Task: estimate the PET-OMat-S (machine-learned potential) result for Al2 Cu1 Rh1 [No. 123] (remark: without LO-TO splitting).
Answer: maximum zone-center phonon frequency (no LO-TO splitting) 320 cm-1

Task: estimate the SevenNet-0 (machine-learned potential) result for InAlO3 [C2/m] (remark: without LO-TO splitting).
Answer: maximum zone-center phonon frequency (no LO-TO splitting) 743 cm-1

Task: estimate the SevenNet-l3i5 (machine-learned potential) result for Cd1 O4 Zn3 [No. 38] (remark: without LO-TO splitting).
Answer: maximum zone-center phonon frequency (no LO-TO splitting) 542 cm-1

Task: estimate the DFT (PBEsol) result for CsI [Fm-3m] (-3% biaxial strain in the (001) plane) (remark: without LO-TO splitting).
Answer: maximum zone-center phonon frequency (no LO-TO splitting) 78 cm-1
Experiment gives unstrained CsI (Pm-3m) a highest zone-centre phonon of 63.71 cm⁻¹ (measured phonon dispersion).